Simulation summary

Ir₃Pt (P6₃/mmc, No. 194), (0001) face, 9.0-Å-thick slab | DFT (LDA) (remark: doubtful) | average DOS within approximately ±0.2 eV of the Fermi level 1.632 states/eV per atom
ordered PbS₀.₅Se₀.₅ (P4/mmm, No. 123), (110) face, 6.0-Å-thick slab | MS2 (remark: doubtful: it includes the strain energy of another functional's geometry) | surface energy σ 0.17 J m-2
PtSi₄ (P4/nbm, No. 125), (101) face, 5.4-Å-thick slab | DFT-PBEsol | calculated energy gap 0.00 eV
TiSn3S7Se (Cm), sheet, 2 layers | DFT (LDA) (remark: doubtful) | ionization potential (IP) 6.66 eV
InGaMgO₄ (R3m, No. 160), Li_{Mg} defect, on 1 of 4 sublattice sites | DFT-PBE | substitution energy E_sub 3.72 eV
PtSSe (P21/m), sheet, 1 layer | PBE+D3(BJ) | mean nearest-neighbour (NN) spacing 2.432 Å | thickness t measured between outermost atomic centres 2.671 Å | a-axis length 3.617 Å | length of lattice vector b 6.270 Å
HfPtSi₂ (Pmc2₁, No. 26) | DFT (LDA) | average DOS within approximately ±0.2 eV of the Fermi level 0.497 states/eV per atom
KNa₂Cl₃ (Immm, No. 71), (010) face, 14.8-Å-thick slab | DFT-PBE (remark: doubtful: it includes the strain energy of another functional's geometry) | surface energy σ 0.10 J m-2
ordered Ge₀.₅Si₂.₅N₄ (Pm, No. 6) | HSEsol | calculated widest DOS gap near the Fermi level E_F 5.562 eV | calculated occupied-unoccupied gap 5.562 eV
BaFe₂S₃ (Cmcm, No. 63) | DFT-r2SCAN | average DOS within approximately ±0.4 eV of the Fermi level 0.483 states/eV per atom
ScGa₂AlO₆ (R3, No. 146), N_{O} defect (site 2 of 2), x_N = 16.7% | DFT (LDA) | total spin magnetic moment of the cell 1 μ_B | highest spin moment of any atom 0.700 μ_B
In2Ga2Sb3P (R3m) | PET-MAD-S 1.6 (machine-learned potential) | modulus of rigidity (Hill average) 23.87 GPa | polycrystalline Young's modulus (Hill) 61.31 GPa | C11 77.07 GPa | C12 29.78 GPa | C13 28.85 GPa | C33 99.31 GPa
diamond-cubic Ge, (111) face, H-terminated 6.6 Å slab | PBE+D3(BJ) | ionization potential (IP) 4.63 eV
FeCo₃PtNi₃ (P4̄m2, No. 115) | PW91 | magnetization M 1.20 μB per atom
Si₂CGe (P3m1, No. 156), P_{C} defect (site 3 of 4), on 1 of 12 sublattice sites | PET-MAD-S 1.6 (machine-learned potential) | substitution energy E_sub -0.49 eV
LaCu₂ (P6/mmm, No. 191) | DFT-PBEsol | average DOS within approximately ±0.4 eV of the Fermi level 0.641 states/eV per atom
Hf₃CN₂ (P3̄m1, No. 164), neutral Va_{Hf} defect (next to 6 N), 24-atom supercell | DFT-r2SCAN | average DOS within approximately ±0.4 eV of the Fermi level 0.155 states/eV per atom
cubic antiperovskite Ca₃NAs | PET-OMat-S+D3(BJ) (machine-learned potential) | bulk modulus B_0 67 GPa
MgSnN₂ (P3m1, No. 156), (112̄0) face, 8.6-Å-thick slab | DFT-PBE | E_vac − E_CBM 4.84 eV
CuPt-ordered InAlP2 (R3m), (11-20) surface, 4.1 Å film | DFT-PBE | mean nearest-neighbour (NN) spacing 2.365 Å | separation of the film's two opposite outermost atomic planes 2.655 Å | min. internuclear distance 2.307 Å
NaCrSe₂ (R3̄m, No. 166), Mg_{Na} defect, on 1 of 7 sublattice sites | DFT (LDA) (remark: doubtful: the moment doesn't fit the electron count, so bands are partly filled on this k-mesh) | calculated widest DOS gap near the Fermi level E_F 0.543 eV | calculated occupied-unoccupied gap 0.000 eV
InTe (P6₃/mmc, No. 194), 2D sheet, layer count 1 | HSE06@PBE | calculated energy gap 2.22 eV; vs experimental value: InTe (P63/mmc): band gap = 1.8 eV (film, 2 layers, scanning tunnelling spectroscopy)
Zr₂NbSiN₂ (Cm, No. 8) | DFT-PBEsol | D_calc 6.065 g/cm3 | mean nearest-neighbour (NN) spacing 2.126 Å | a-axis length 9.758 Å | length of lattice vector b 6.271 Å | c 6.738 Å | β (conventional cell) 118.3 deg
Sn (Fm3̄m, No. 225) | WC | average DOS within approximately ±0.2 eV of the Fermi level 0.546 states/eV per atom | average band velocity magnitude at E_F 14.49 10⁵ m/s
wurtzite MgTe | r2SCAN+rVV10 | calculated E_g^dir 3.096 eV; vs experimental value: band gap = 3.49 eV (β, wurtzite, direct)
zinc-blende GaAs (F-43m) | HSE06@PBE | calculated energy gap 1.23 eV; vs experimental value: band gap = 1.4 eV (300 K)
Zn₂GeS₄ (I4̄2m, No. 121), (101) face, 14.0-Å-thick slab | DFT (LDA) | E_vac − E_CBM 4.01 eV
Sn3N4 (P31c), Ga substituting for Sn (site 1 of 2), 1 in 12 | DFT-PBEsol | a-axis length 9.082 Å | c 6.532 Å | mean dopant-site bond length (CN = 4) 1.931 Å | relative variation of the volume per atom -1.506 %
ordered Sn₀.₁₂₅Si₀.₈₇₅ (P4̄3m, No. 215), neutral Va_{Sn} defect, 64-atom supercell, Sn-rich conditions | DFT-r2SCAN | E_f 3.42 eV
W2MoTe2SSe3, sheet | PBE+rVV10L (remark: doubtful) | E_vac − E_CBM 3.47 eV
epsilon-Ni₃N, (112̄0) face, 9.2-Å-thick slab | MACE-MPA-0 (machine-learned potential) | surface energy σ 2.12 J m-2
HfTiVN₃ (P3̄m1, No. 164), Zr_{Ti} defect, x_Zr = 16.7% | rSCAN | average DOS within approximately ±0.4 eV of the Fermi level 0.516 states/eV per atom